Computed values

CaIn2Se4 [Fd-3m] | HSE06 | theoretical direct band gap: 1.84 eV
K3AuSe2 [R-3c] | r²SCAN | theoretical direct band gap: 2.64 eV
NaCaAs [P-62m] | HSE06 | theoretical direct band gap: 1.59 eV | volumetric mass density: 3.13 g cm⁻³
CsZn4P3 [R-3m] | HSE06 | theoretical direct band gap: 1.30 eV
tetragonal K$_{2}$TaO$_{3}$F [I4mm, #107] | HSE06 | theoretical direct band gap: 4.72 eV
monoclinic BaCuN [C2/c, #15] | HSE06 | theoretical direct band gap: 0.53 eV
rhombohedral Ca$_{3}$Y$_{2}$Te$_{6}$ [R$\bar{3}$m, #166] | HSE06 | theoretical direct band gap: 2.48 eV
tetragonal LaOI (lanthanum oxyiodide) [P4/nmm, #129] | HSE06 | theoretical direct band gap: 4.59 eV; vs measured: band gap = 4.82 eV (powder, diffuse reflectance)
monoclinic CaFeMo$_{2}$O$_{8}$ [P2, #3] | r2SCAN+U | theoretical direct band gap: 1.57 eV
orthorhombic RbReCl$_{4}$ [Cmcm, #63] | HSE06 | theoretical direct band gap: 1.67 eV | theoretical energy gap including spin-orbit interaction: 1.63 eV
tetragonal Zn$_{3}$As$_{2}$ (zinc arsenide) [I$\bar{4}$2d, #122] | HSE06 | theoretical direct band gap: 1.04 eV | volumetric mass density: 5.60 g cm⁻³ | signed distance to the hull of all other phases (positive above): 46 meV/atom; vs measured: Zn3As2 (I41/acd): band gap = 1.0 eV; Zn3As2 (tetragonal): density = 5.528 g/cm³
KRhS2 [R-3m] | r²SCAN | theoretical direct band gap: 1.48 eV
monoclinic Ga$_{2}$(NH$_{2}$)F$_{5}$ [C2, #5] | HSE06 | theoretical direct band gap: 5.94 eV
orthorhombic InAl$_{2}$P$_{3}$ [Cmc2$_{1}$, #36] | HSEsol | theoretical direct band gap: 2.74 eV | volumetric mass density: 3.34 g cm⁻³ | signed distance to the hull of all other phases (positive above): 2 meV/atom
monoclinic PbCdOCl$_{2}$ [P2$_{1}$/c, #14] | HSE06 | theoretical direct band gap: 4.36 eV
monoclinic BaAl$_{4}$S$_{7}$ [Cm, #8] | r2SCANh | theoretical direct band gap: 3.63 eV | volumetric mass density: 2.85 g cm⁻³ | signed distance to the hull of all other phases (positive above): 16 meV/atom